Calculations on the tetragonal IrPt4 (001) surface [No. 87] (7.9 Å film) with PBE yield a vacuum work function of 5.60 eV.
When SSeW (P3m1) is measured, the optical gap is 1.89 eV (film, 1 layer, 4 K, reflectance contrast and photoluminescence). With rev-vdW-DF2, we obtain for P replacing S (site 2 of 4) in trigonal SSeW [No. 156] (1 in 12) (remark: doubtful) a calculated widest band gap in the vicinity of the Fermi level of 0.402 eV.
With PBEsol, we obtain for W2MoN3 [P-6m2] a DOS near E_F (about ±0.4 eV) of 0.518 states/eV per atom.
Calculations on the (11-20) surface of Ti2C [R-3m] (4.6 Å film) with PBE yield a ⟨d_NN⟩ of 2.038 Å, a slab thickness between the outermost nuclei of 3.016 Å and a shortest interatomic distance d_min of 2.017 Å.
With PET-OMat-S (machine-learned potential), we obtain for Bi substituting for Se in Hg3SeTe2 [P3m1] (1 in 4) a substitution energy of 0.98 eV.
With r2SCAN, we obtain for hexagonal MoPb2 [No. 180] an E_f of 0.70 eV/atom.
With r2SCAN, we obtain for the rhombohedral ordered In0.5Ga0.5As0.5Sb0.5 (11-20) surface [No. 160] (6.6 Å film) a CBM depth below vacuum of 4.62 eV.
Calculations on CdI2-type platinum diselenide with PBE yield a DOS near E_F (about ±0.2 eV) of 0.223 states/eV per atom.